Compound; Symmetry; Case; Theory; Remark; Result; experiment
CuBiW₂O₈; P1, no. 1; -; CAM-B3LYP; -; "computed largest spacing between adjacent energy levels near the Fermi level 5.621 eV; computed E_gap (HOMO-LUMO) 5.621 eV"; band gap 1.8 eV (powder, UV-visible absorption)
Ga₃Al₄P₆As; R3m, no. 160; neutral Al vacancy (VAl) (site 4 of 4), 42-atom supercell; DFT (PBEsol); -; "net μ_spin per cell 1 Bohr magnetons; maximum local spin moment 0.293 Bohr magnetons"; -
RhCo₂Ni₃Al₆; Amm2, no. 38; neutral Co on the Al site (CoAl) (next to 6 Al, 4 Co, 2 Ni and 2 Rh), 24-atom supercell; r2SCAN meta-GGA; -; "spin polarization around the Fermi energy -11.72 %; net μ_spin per cell 6.845 Bohr magnetons; maximum local spin moment 2.063 Bohr magnetons"; -
Cu2HgSiSe2Te2; Fmm2; (110) surface, 14.8 Å film; HSE06 hybrid DFT; -; computed band-gap energy 0.00 eV; -
Pb2SeTe; P4/nmm; neutral Pb-on-Se antisite, 32-atom cell; DFT-LDA; doubtful; "net μ_spin per cell 0.042 Bohr magnetons; maximum local spin moment 0.019 Bohr magnetons"; -
Ti₃Ru₂; P4/mmm, no. 123; neutral Ru on the Ti site (RuTi) (site 2 of 4), 40-atom supercell; BEEF-vdW; -; density of states within about 0.4 eV of the Fermi energy 0.607 states/eV per atom; -
TiCr2; Fd-3m; Cu substituting for Cr, 1 in 16; DFT (PBEsol); -; density of states within about 0.4 eV of the Fermi energy 0.835 states/eV per atom; -
AlB2-type HfB₂; P6/mmm, no. 191; substitutional Cr impurity at the Hf site (CrHf), site fraction 1/8; DFT (PBEsol); -; spin polarization around the Fermi energy 37.88 %; -
PtGeS; Pca21; (100) surface, 5.9 Å film; DFT (PBEsol); -; EA 4.74 eV; -
Zn₂Mo₃O₈; P6₃mc, no. 186; substitutional Pb impurity at the Zn site (PbZn) (6-fold site), site fraction 1/4; DFT (PBEsol); doubtful: this method may have relaxed the cell to another structure than the given one; density of states within about 0.4 eV of the Fermi energy 0.099 states/eV per atom; -
Sr4Pt2Cd6AlGa7; I-42m; -; r2SCAN+SOC; doubtful: it includes the strain energy of another functional's geometry; energy of mixing ΔE_mix (reference states: Sr₂PtCd₃Ga₄ and Sr₂PtCd₃Al₄, both in space group P4̄m2) 4.826 meV per atom; -
MgY₂(001) slab; Cmcm, no. 63; 5.4 Å thick film; r2SCAN meta-GGA; -; density of states within about 0.2 eV of the Fermi energy 1.245 states/eV per atom; -